{"formula": "RaMg2TeS2", "sg": "Immm", "xc": "PBEsol", "Debye temperature from elastic wave velocities [K]": 241.8}
{"formula": "anatase-type tin(IV) oxide", "xc": "PBEsol", "remark": "doubtful: two programs disagree under PBEsol", "c-axis component of the lattice thermal conductivity tensor at 300 K [W/(m K)]": 14.08, "average κL at 300 K (isotopically pure) [W/(m K)]": 19.56, "expt.": "SnO2 (P42/mnm): thermal conductivity = 98 W/(m K) (along c, 300 K)"}
{"formula": "ordered Mg₀.₅Zn₀.₅Au", "sg": "P4/mmm", "xc": "TM", "ΔHf [eV per atom]": -0.35}
{"formula": "Cu₂Al₃", "sg": "P3̄m1", "case": "under +2.4% shear between [112̄0] and [0001]", "xc": "HSE06", "density of states within about 0.2 eV of the Fermi energy [states/eV per atom]": 0.211, "energy difference ΔE with respect to the unstrained lattice [meV/atom]": 1.718, "shearing stress [GPa]": 1.302}
{"formula": "Lu₂AlSi₂", "sg": "Immm", "xc": "r2SCAN+SOC", "ΔHf [eV per atom]": -0.74}
{"formula": "Lu₂SiSe", "sg": "R3̄m", "xc": "PET-OMAD-S (machine-learned potential)", "bulk modulus K [GPa]": 58}
{"formula": "Zr₄ZnC₂Sb", "sg": "P6̄m2", "xc": "LDA", "density of states within about 0.2 eV of the Fermi energy [states/eV per atom]": 0.576}
{"formula": "cubic monocalcium silicate perovskite", "sg": "Pm3̄m", "xc": "r2SCAN+D3(BJ)", "static dielectric constant": 18.9, "expt.": "CaSiO3 (wollastonite, P-1): static permittivity = 6"}